Calculated properties

r²SCAN predicts that ilmenite MgSnO3 has a me* of 0.33 m_0. r²SCAN gives LiPdGaGe [Pbam] a formation energy per atom of -0.42 eV atom⁻¹. HSE predicts that Ag2Te [Pnma] has a calculated energy gap of 0.41 eV. When Ag2Te (P21/c) is measured, the band gap is 0.06 eV (bulk). GGA-PBE gives Zr3Ru2Pd [P-3m1] an atomic volume of 17.9 Å³/atom. HSE06+D3 predicts that HgIn2Se4 [P-4m2] has a calculated min. direct gap of 0.88 eV and a volumetric mass density of 6.14 g cm⁻³. In the lab, HgIn2Se4 (defect chalcopyrite, I-4) shows a density of 6.3 g/cm³. In the lab, HgIn2Se4 (I-4) shows a band gap of 1.58 eV (experimental column of Table 2). rev-vdW-DF2 gives Pd2AlI2 [R-3m] a formation energy per atom of -0.37 eV atom⁻¹. HSE predicts that WO3 [Cc] has a high-frequency relative permittivity of 3.97, a lowest optical phonon frequency ω_opt(Γ) of 71 cm^-1, a highest optical phonon frequency for q → 0 including the nonanalytic term of 1033 cm^-1, a largest principal Born effective charge of W of 11.94 e and a highest principal index of refraction of 2.01. Experimentally, WO3 (P21/c) has an electronic permittivity of 5 (300 K). vdW-DF-cx gives rock-salt SnS [Fm-3m] a formation energy per atom of -0.48 eV atom⁻¹. Measurements on SnS (Pnma) find a formation enthalpy of -100 kJ/mol (298 K). vdW-DF-cx gives ScI2F [Immm] a volumetric mass density of 4.53 g cm⁻³ and a formation energy ΔEcp relative to the most competing phases of 23 meV/atom. strained cells' stresses (r²SCAN) predicts that ZnIn2Se4 [I-4] (temperature: 300, bands: hse06, carriers: holes, doping: 19) has an AMSET input longitudinal modulus of 61 GPa. r²SCAN, intrinsic part, bands filled at 300 K predicts that LaRhGeO [P4/nmm] has a r2SCAN spin Hall conductivity with spin polarization parallel to the spin current of 74 ħ/e S/cm and an intrinsic spin Hall conductivity calculated with r²SCAN of 76 ħ/e S/cm. r²SCAN predicts that HfBe [Cmcm] has an atomic volume of 15.5 Å³/atom. HSE gives SnO [Pmc2_1] a calculated energy gap of 1.50 eV. When SnO (P4/nmm) is measured, the band gap is 0.7 eV. r²SCAN gives MoReO5 [Amm2] a volumetric mass density of 6.72 g cm⁻³, a cohesive energy (E_coh) of 5.75 eV atom⁻¹ and a Fermi-level density of states of 0.338 per eV per atom. r²SCAN predicts that YAgS2 [I4_1md] has a high-frequency relative permittivity of 6.94. r²SCAN gives TlBa2PbO6 [R-3] a formation energy per atom of -1.69 eV atom⁻¹.